| Compound | Space group | Case | Theory | Calculated electronic band gap [eV] | experiment |
|---|---|---|---|---|---|
| Mg3Zn5O8 | Amm2, No. 38 | - | DFT (LDA) | 1.49 | - |
| Ca2CdGeO5 | Pmm2, No. 25 | - | DFT (LDA) | 1.81 | - |
| Sb2Se2Te | - | 2D sheet | DFT (LDA) | 0.73 | - |
| indium monotelluride (InTe) | P6_3/mmc, No. 194 | - | r2SCAN+D3(BJ) | 0.51 | InTe (P63/mmc): band gap = 1.8 eV (film, 2 layers, scanning tunnelling spectroscopy) |
| sodium thioarsenite (Na3AsS3) | R3c, No. 161 | - | DFT (PBEsol) | 2.10 | - |
| B3NP2 | Imm2, No. 44 | (100) plane strained biaxially by +3% | DFT (PBE) | 0.55 | - |
| Cd3S2Se | I-4m2 | - | HSE06@PBE | 1.77 | - |
| Cs2NaAgF6 | Fm-3m, No. 225 | - | LDA+SOC | 0.00 | - |
| Hf2SnSiO8 | Cmm2, No. 35 | - | PBE0@PBE | 5.59 | - |
| Hf2SSeTe2 | P3m1 | - | rSCAN | 0.00 | - |
| Ir2CoAl3 | C2/m, No. 12 | uniaxial [010] strain of +2.4% | DFT (PBEsol) | 0.00 | - |
| delta′-dititanium nitride | - | (001) plane strained biaxially by -3% | DFT (PBEsol) | 0.00 | - |
| Lu4P2O3 | P-6m2, No. 187 | in the La4P2O3 lattice | DFT (PBE) | 0.00 | - |
| lithium indium telluride (LiInTe2) | P3m1, No. 156 | (0001) plane strained biaxially by +0.75% | B3LYP | 0.98 | unstrained LiInTe2 (tetragonal, I-42d): band gap = 1.5 eV (direct) |
| Pb2Hf2N3F3 | Pmmm, No. 47 | pressurized to 12 GPa | hybrid DFT (HSE06) | 0.24 | - |
| ZnIn2HfO6 | R-3, No. 148 | - | HSE06@PBE | 3.72 | - |
| AlBN2 | P-4m2, No. 115 | (001) plane strained biaxially by -1.2% | GW (G0W0 from PBEsol) | 4.66 | - |
| Ga2GeSiO7 | Cm, No. 8 | - | optB88-vdW | 2.93 | - |
| cubic perovskite cesium lead bromide | - | - | HSE06@PBE | 1.98 | - |
| IrRh2Sn | I4/mmm, No. 139 | uniaxial [001] strain of +1.2% | MS2 | 0.00 | - |
| CaSrHg2 | Fm-3m | - | PBE+rVV10L | 0.00 | - |
| wurtzite aluminum phosphide | - | (11-20) plane strained biaxially by -2.4% | PBE0@PBE | 2.82 | unstrained AlP (phase not stated): band gap = 2.5 eV (at 0 or 4 K) |
| Pb8S3Se5 | C2/m, No. 12 | - | PW91 | 0.55 | - |
| 3R-gallium selenide | - | (0001) plane strained biaxially by -2% | PBE+D3 | 1.21 | unstrained GaSe (R3m): band gap = 2.0 eV |
| ZrNb5 | P2/m, No. 10 | uniaxially strained by +1.5% along [010], zero transverse strain | DFT (PBEsol) | 0.00 | - |
| Ba2Ru2N3F3 | Fmm2, No. 42 | uniaxial [100] strain of +1.6% | DFT (LDA) | 0.00 | - |
| MgZn3O4 | P3m1, No. 156 | - | PBEsol+D3 | 1.11 | Mg0.25Zn0.75O (alloy, wurtzite, P63mc): band gap = 3.8 eV (film, 300 K, optical absorption) |
| PdNiSi2 | Pmn2_1, No. 31 | uniaxial [010] strain of -1.2% | DFT (PBE) | 0.00 | - |
| KNaSe | F-43m, No. 216 | in the RbNaSe lattice | DFT (PBEsol) | 1.81 | - |
| half-Heusler LiInSn | F-43m | - | PBE+D3(BJ) | 0.00 | - |
| K2NiF4-type calcium orthogermanate | - | pressurized to 5 GPa | DFT (PBE) | 3.43 | - |
| Ge3Si3N8 | C2 | +3% biaxial strain in the (001) plane, other dimensions held | HSE06@PBE | 3.75 | - |